Computed values

Crystal  Symmetry  System  Functional  Remark  Result  experimental value
hcp iridium  No. 194  -  GFN1-xTB (tight binding)  without LO-TO splitting  maximum zone-center phonon frequency (no LO-TO splitting) 104 1/cm  -
zinc selenide  No. 194  -  PET-OMAD-S (machine-learned potential)  -  mean atomic volume 19 A^3/atom  ZnSe (F-43m): volume 22.55 Å³/atom (diffraction)
CeCuOTe  P4/nmm  -  r2SCAN meta-GGA  -  enthalpy of formation -2.0 eV per atom  -
Ta2VCN2  No. 6  -  HSE06 hybrid DFT  -  theoretical bandgap energy 0.0 eV  -
PtZn2  No. 164  -  r2SCAN meta-GGA  -  average DOS within approximately ±0.2 eV of the Fermi level 0.369 states/eV per atom; average band velocity magnitude at EF 8.685 10⁵ m/s  -
SrAu2O4  I41/a  -  PET-OMat-S (machine-learned potential)  -  mean atomic volume 15 A^3/atom  volume 13.88 Å³/atom (diffraction)
aluminum phosphide  No. 136  -  r2SCAN meta-GGA  doubtful: two programs disagree under PBEsol  optical birefringence (extraordinary minus ordinary) -0.044  -
GaAl3N2P2  No. 6  +1.5% [001] uniaxial strain  GW (G0W0 from HSE06)  -  theoretical bandgap energy 2.0 eV  -
SrZn3Ag2  No. 191  -  DFT (PBEsol)  -  room-temperature resistivity 13 uOhm cm  -
TiNbRu3Al  Amm2  -  HSE06 hybrid DFT  without LO-TO splitting  maximum zone-center phonon frequency (no LO-TO splitting) 335 1/cm  -
VTaNbC3  No. 99  -  r²SCAN+rVV10  -  mean atomic volume 11 A^3/atom  -
Al2B4N5As  No. 146  -  r2SCAN meta-GGA  -  Debye temperature from elastic constants 940.0 K  -